Simulation summary

| crystal | space group | system | measured | theory | remark | result |
|---|---|---|---|---|---|---|
| Ge, doped with 10^19.7 cm⁻³ Ga, grown at 800 °C | - | - | - | VASP (PBEsol with hybrid band edges) | an upper limit | log10 of the compensating charge concentration in cm⁻³ 12 |
| Ca3Zr2Ta2N8 | C2 | - | - | r²SCAN | - | volume 14 Å³ per atom |
| CsAc2Te3 | P-3m1 | (01-12) surface | - | r²SCAN | - | surface formation energy 0.3 J m-2 |
| BaIBr | Pnma | - | band gap 5.58 eV (measured exciton peak) | HSE | - | calculated energy gap 4.4 eV |
| PbAs2O6 | P-31m | - | - | r²SCAN+rVV10 | - | magnetic moment per atom 0.0 μB/atom |
| BaThSb | I4/mmm | - | - | r²SCAN+rVV10 | - | E_form -0.9 eV per atom |
| Si: the Si(001) surface with 1 Ge, 1 P and 3 H added, structure 790b6d | - | - | - | Our DFT code (PBEsol) | - | E − E_initial -0.48 eV |
| Li2TiCl6 | P-31m | (10-12) surface | - | r²SCAN+rVV10 | - | surface formation energy 0.2 J m-2 |
| ThTe3 | P2_1/m | - | - | HSE | - | calculated energy gap 1.0 eV |
| cubic BN crystal with 10^19.2 beryllium atoms per cubic centimeter, grown at 1400 °C and anion share 1 in a hydrogen ambient of 10^−3.5 bar and subsequently heat-treated at 575 °C | - | - | - | Our DFT code (r²SCAN) | hydrogen from H2 or its compound with the anion, whichever gives it the lower chemical potential; in holes, at the solubility limit | log10 doping limit (cm⁻³) 18.65 |
| GdNi3 | R-3m | - | saturation moment per atom 1.655 μB (polycrystal, 2 K, SQUID hysteresis loops) | r²SCAN | - | magnetic moment per atom 1.6 μB/atom |
| Ca5Sb3 | P6_3/mcm | (0001) surface | - | GGA-PBE | - | surface formation energy 0.5 J m-2 |
| CaWO4 | I4_1/a | - | - | r²SCAN | - | hole effective mass in the heaviest direction 19.92 m₀; energy separation to the next band at the valence band maximum 0.00 eV; smallest splitting between the lowest and next conduction bands near the conduction band minimum 0.16 eV; minimum VB1–VB2 splitting over states near the VBM 0.00 eV |
| NdTe2Se | Cmcm | - | volume 28.31 Å³/atom (diffraction) | rev-vdW-DF2 | - | volume 29 Å³ per atom |
| Ba3(BO3)P | P6_3/mmc | (10-12) surface | - | r²SCAN+rVV10 | may be polar | surface formation energy 1.1 J m-2 |
| mazorite (Ba3(PO4)2) | - | - | volume 14.54 Å³/atom (diffraction) | r²SCAN | - | volume 15 Å³ per atom |